PBE0@PBE predicts that the (11-20) surface of InAl2Sb3 (P3m1) (9.0 Å film) has a calculated smallest direct gap of 2.364 eV.

DFT-HSE06 gives a (010) film of SiCO4 (about 8 Å thick (on the ordered crystal's own axes)) an electron affinity of 2.34 eV.

DFT-r2SCAN predicts that the SnC (10-10) surface (#186) (hydrogen-terminated film, 12.3 Å thick) has an electron affinity of 2.80 eV.

DFT-PBEsol gives a thin (100)-oriented layer of SnSb (~15 Å thick, outermost Sn replaced by Ge) a work function of 4.43 eV.

HSEsol predicts that a neutral germanium antisite on the tellurium site (Ge_Te) in alpha-GeTe (periodic cell with 32 atoms) has a largest spin moment on one atom of 0.000 μB.

PBE+D3(BJ) gives a copper-for-palladium substitution (Cu_Pd) in PdS2 (#61) (substitution level 1/8) a substitution energy of 0.61 eV.

DFT-PBEsol gives CsCl-type RuAl a volume of 13.2 Å³ per atom. Measurements on it find a volume of 13.39 Å³/atom (diffraction).

PBE0 predicts that ordered Ta1.5Nb0.5O5 (#6) has a calculated widest gap near the Fermi level of 4.178 eV and a calculated gap between filled and empty levels of 4.178 eV.